DFT results

TiO (P-62m) was studied in LDA (VWN) (remark: doubtful: it includes the strain energy of another functional's geometry), where its relative energy E_rel (reference: C2/m structure) equals -69.90 meV per atom. CsAu3S2 (P-3m1) was studied in HSE06@PBE, where its computed E_g^dir equals 2.644 eV. Mo₂S₃Te (P3m1) was studied in r2SCAN (remark: doubtful: it includes the strain energy of another functional's geometry), where its ΔH_f equals -0.7 eV atom⁻¹. TlCoSb (Pna2₁) was studied in PBE, where its computed E_CBM − E_VBM over the mesh k-points only (may exceed the true E_g, taken as 0 if below 0.1 eV) equals 0.00 eV. Within r2SCAN, D022 NbPd₃ (I4/mmm) is found to have a DOS within ~0.2 eV of E_F of 0.451 states/eV per atom and a mean magnitude of the group velocity on the Fermi surface of 4.759 10⁵ m/s. CaGa₂As₂ (R-3m) was studied in PBE+D3(BJ), where its wavenumber of the lowest-lying optical phonon at the Brillouin zone centre (negative if imaginary) equals 73.35 cm⁻¹. GeO2 (I-4m2) (-1% biaxial strain in the (100) plane) was studied in LDA, where its volume per atom equals 16 Å³/atom. In experiments on unstrained GeO2 (P42/mnm), the volume is 9.23 Å³/atom (diffraction). Within PBEsol, AuPAsI (Pmm2) is found to have a DOS within ~0.2 eV of E_F of 0.464 states/eV per atom and a mean magnitude of the group velocity on the Fermi surface of 7.350 10⁵ m/s. Within PBE, Ho4Mn7Sn6 (Im-3m) is found to have a volume per atom of 20 Å³/atom. Within AM05, Si₂CO₆ (C222) (pressure: 5 GPa) (remark: doubtful) is found to have a hole effective mass m_h* harmonically averaged over directions of 2.132 m_e. Mo₄GaSe₄S₄ (Cm) was studied in HSE06, where its magnetization M equals 0.1 μB per atom. Within PET-OMAD-S (machine-learned potential), NbRu₂Al (P4/mmm) (applied [110]–[001] shear of +2.25%) (remark: without LO-TO splitting) is found to have a highest optical phonon frequency at Γ of 378 cm⁻¹. Within PBE, Ru₂Nb₃N₅ (R-3m) is found to have a ΔH_f of -0.3 eV atom⁻¹. Within PBE, InP (indium phosphide) (P6₃/mmc) is found to have a D_calc of 5.614 g/cm^3, an average nearest-neighbor distance of 2.784 Å, a cell length a of 3.882 Å, a lattice constant c of 6.608 Å and a minimum pair distance r_min around In sites of 2.784 Å. In the lab, InP (F-43m) shows a density of 4.787 g/cm³ (300 K). Within HSE06, BaO₂ (barium peroxide) (I4/mmm) (lattice fixed to that of SrO₂) is found to have a computed E_g^dir of 4.127 eV. Within PBE, MnFeTe₂ (P-3m1) is found to have a magnetization M of 1.2 μB per atom.